DFT results

crystal; symmetry; system; method; remark; highest optical phonon frequency at Γ [1/cm]; experiment
tetragonal LaCoAl₅; #123; -; MACE-MPA-0 (machine-learned potential); without LO-TO splitting; 364; -
PtZn3; Pmm2; -; PET-OMAD-S (machine-learned potential); without LO-TO splitting; 224; -
monoclinic Mg₂Ge₂PBi₃; #5; +2.25% shear strain between [001] and [010]; PBEsol; without LO-TO splitting; 345; -
TiFe2Co2Au; Imm2; -1% biaxial strain in the (001) plane; CHGNet 0.3.0 (machine-learned potential); without LO-TO splitting; 251; -
rhombohedral TiRuO₃; #148; -; r2SCAN; without LO-TO splitting; 620; -
tetragonal Nb₂Pd; #129; at 2 GPa; HSE06; without LO-TO splitting; 257; -
Pt2CoIn; P4/mmm; on the lattice of Pt2AuIn; PET-OMat-S (machine-learned potential); without LO-TO splitting; 150; -
L12 NiAu₃; -; -; MACE-MPA-0 (machine-learned potential); without LO-TO splitting; 151; -
rhombohedral Au₃VSSe₃; #160; -; PBEsol; without LO-TO splitting; 367; -
AgSnGaF6; P312; at 15 GPa; r2SCAN; without LO-TO splitting; 576; -
tetragonal Ti₂CuGe; #123; -1% biaxial strain in the (001) plane; PET-OMat-S (machine-learned potential); without LO-TO splitting; 320; -
Mg2Hg2Se3Te; R3m; +2% biaxial strain in the (11-20) plane; MACE-MPA-0 (machine-learned potential); without LO-TO splitting; 278; -
KAgTe; P63/mmc; -; WC; without LO-TO splitting; 147; -
hexagonal LaCu₂Ni₃; #191; -; MACE-MPA-0 (machine-learned potential); without LO-TO splitting; 256; -
monoclinic BiNbO₄; #8; -; MACE-MPA-0 (machine-learned potential); without LO-TO splitting; 713; BiNbO4 (Pnna): highest zone-centre phonon 894 cm⁻¹ (powder, Raman scattering at room temperature)
phi-AgIn2; I4/mcm; -; BEEF-vdW; without LO-TO splitting; 141; -